When SrTiO3 (Pm-3m) is measured, the volume is 11.91 Å³/atom (diffraction). When cubic strontium titanate is calculated with DFT-LDA, the volume is 11.5 Å³/atom.

We ran DFT (PBE) on NiRuAl6 [#187] and found that its density is 4.437 g/cm³, its mean distance to the nearest neighbour is 2.491 Å, its lattice constant a is 4.238 Å, its lattice constant c is 7.740 Å and its mean distance from the Ru site to its 11 nearest neighbours is 2.650 Å.

In experiments on ZnS (F-43m), the band gap is 3.54 eV (sphalerite, 298 K). We ran HSE03 on sphalerite (zinc sulfide) and found that its computed smallest direct gap is 3.200 eV.

In the lab, unstrained YNbO4 (monoclinic fergusonite, C2/c) shows a band gap of 4.55 eV (powder, UV-vis diffuse reflectance). We ran r2SCAN+rVV10 on M-yttrium niobate (+0.75% [001] uniaxial strain) and found that its computed smallest direct gap is 4.217 eV.

In experiments on PtGa2 (Fm-3m), the volume is 17.21 Å³/atom (diffraction). When fluorite-type PtGa2 is calculated with r2SCAN meta-GGA, the volume is 17.4 Å³/atom.

When Cr3Mn3Ir2 [P-6m2] is calculated with SevenNet-l3i5 (machine-learned potential), the volume is 12.1 Å³/atom.

We ran DFT (PBEsol) on ordered Mg0.75Cd0.25O [#221] ((110) in-plane biaxial strain of +1%) and found that its computed band gap is 0.98 eV.

Experiment gives unstrained Ge3N4 (Fd-3m) a highest zone-centre phonon of 854 cm⁻¹ (polycrystal, Raman). When γ-germanium nitride (under biaxial strain of +1.5% in the (001) plane, other dimensions fixed) is calculated with DFT (PBEsol) (remark: without LO-TO splitting), the highest zone-center phonon is 787 cm-1.

When SnSi3C2Ge2 [Cmm2] (at 2.5 GPa) is calculated with r2SCAN meta-GGA, the volume is 15.9 Å³/atom.

We ran PET-OMAD-S (machine-learned potential) on a sheet of NbS2 (-3% uniaxial strain in its plane, at right angles to a shortest lattice vector) and found that its energy relative to the unstrained cell is 6.548 meV/atom and its uniaxial stress, positive in tension is -2.268 N/m.

When InGaTeSe [#10] (under 2 GPa) is calculated with r2SCAN meta-GGA, the longest distance from Se to its first shell of neighbours is 3.033 Å and the change in volume is -4.214 %.

When CdHgZn3Te5 [#8] (+2% [001] uniaxial strain) is calculated with DFT (PBEsol), the hole mass (harmonic mean over directions) is 0.115 m_e, the energy relative to the unstrained cell is 1.260 meV/atom and the uniaxial stress, positive in tension is 0.704 GPa.

When ZnSnO3 [R32] is calculated with DFT (PBEsol) (remark: doubtful), the mean electronic relative permittivity is 4.868 and the long-wavelength refractive index (mean over directions) is 2.206.

We ran DFT (PBEsol) on Mg2ZnO3 [#164] (+1% [0001] uniaxial strain) and found that its computed smallest direct gap is 2.856 eV.

As measured, unstrained FeSi (phase not stated) has a saturation moment per atom of 0.1 μB (5 K, disordered alloy, per Fe atom, magnetisation measurements). When iron monosilicide [#198] (same cell size and shape as OsSi) is calculated with r2SCAN meta-GGA, the magnetic moment is 0.87 μB/atom.

When ordered GaP0.5As0.5 [#6] ((010) in-plane biaxial strain of +1.2%) is calculated with GLLB-SC (remark: doubtful), the electron effective mass is 0.19 m_e.